Calculations on a 2D form of rhenium ditelluride [P-1] (1 layer) with HSE06+D3 yield a calculated band gap of 1.51 eV.

With HSE06, we obtain for Sc2Y2As2BiSb [Pm] a calculated band gap of 0.00 eV.

With r2SCAN+rVV10, we obtain for the (100) surface of Rh3Pd [I4/mmm] (3.8 Å film) a calculated band gap of 0.00 eV.

With HISS, we obtain for a SrMnF6(11-20) slab [R-3m] (7.1 Å film) a calculated band gap of 6.48 eV.

With PBEsol, we obtain for a CaInBr3(010) slab [Cmcm] (13.8 Å film) a calculated band gap of 2.69 eV.

With HSE06, we obtain for CuGeNO [Pmc2_1] a calculated band gap of 2.33 eV.

Calculations on a PdAu3Cu2In3(10-10) slab [P-62m] (19.8 Å film) with HSE06 yield a calculated band gap of 0.00 eV.

With vdW-DF3-opt2, we obtain for the (110) surface of Ta3Mo [Fm-3m] (9.2 Å film) a calculated band gap of 0.00 eV.

With PBEsol+DMFT, we obtain for a 1T-Li2NiO2(0001) slab (9.9 Å film) a calculated band gap of 3.12 eV.

With r2SCAN, we obtain for the (001) surface of Sc2TaNbGe2 [P-4m2] (22.1 Å film) a calculated band gap of 0.00 eV.

Calculations on caesium lithium molybdate [P6_3] with HSE06 yield a calculated band gap of 6.24 eV. Experiment gives CsLiMoO4 (F-43m) an optical gap of 4.2 eV (single crystal, optical absorption edge).

With HSE06, we obtain for the (10-10) surface of Ca3CuIn3Si2 [P-62m] (6.2 Å film) a calculated band gap of 0.00 eV.

With HSE06, we obtain for a La2InGe(010) slab [Amm2] (13.9 Å film) a calculated band gap of 0.00 eV.

With HSE06, we obtain for a Cu2Ge3O8(110) slab [C2/m] (9.7 Å film) (remark: not the ground state; doubtful: two programs disagree under PBEsol) a calculated band gap of 3.20 eV.

With SCAN+rVV10, we obtain for Ti2TaMo2 [R-3m] a calculated band gap of 0.00 eV.

With HISS, we obtain for a (010) film of NaGaO2 (about 7 Å thick, with Cu for the outermost Na) a calculated band gap of 3.95 eV.